1. cadmium germanium phosphide chalcopyrite: HSE06+D3 formation energy -0.1 eV/atom [experiment: formation enthalpy = -97.2 kJ/mol]
2. gallium(III) nitride: B3LYP elastic stiffness constant C33 387 GPa, elastic stiffness constant C44 101 GPa, elastic stiffness constant C66 118 GPa [experiment: C33 = 398 GPa (single crystal, 300 K), C44 = 101 GPa (wurtzite), C66 = 123 GPa (give or take 10)]
3. MgCu2-type Pt₂Nd: MACE-MPA-0 (a learned potential that was trained on PBE), at its own relaxed structure and not DFT's cell volume per atom 20 Å³ per atom [experiment: volume = 18.98 Å³/atom (diffraction)]
4. gamma-titanium aluminide: hybrid DFT (HSE06) (remark: in its own antiferromagnetic order) magnetization M 0.0 Bohr magnetons per atom
5. B2 LuIr in Pm-3m: revPBE+D3 formation energy -0.9 eV/atom [experiment: formation enthalpy = -171 kJ/mol (298 K, high temperature calorimetry)]
6. neodymium dititanate in P2₁: DFT-PBEsol a-axis length 7.636 Å, cell parameter along the b axis 5.452 Å, lattice parameter c 13.046 Å, crystallographic angle β 98.50 degrees [experiment: a = 7.67, b = 5.46, c = 12.99 Å (on the paper's own axes)]
7. Na2Ga2GeS6 in Fdd2: SCAN a-axis length 12.597 Å, cell parameter along the b axis 22.600 Å, lattice parameter c 7.257 Å [experiment: a = 12.405, b = 22.73, c = 7.274 Å (single crystal, 293 K, single-crystal X-ray diffraction, on the paper's own axes)]
8. spinel manganese thiochromite in Fd3̄m: PBE0 Mn spin moment 4.30 μ_B, Cr spin moment 2.92 μ_B [experiment: ordered moment = 4.7 μB (for Mn, at 4.2 K, by neutron diffraction), ordered moment = 3 μB (powder, for Cr, 4.2 K, neutron diffraction)]